Simulation summary

As measured, NaYO2 (C2/c) has a volume of 13.62 Å³/atom (diffraction). We ran PBEsol on NaYO2 (space group R-3m) and found that its volume is 13.7 Å³/atom.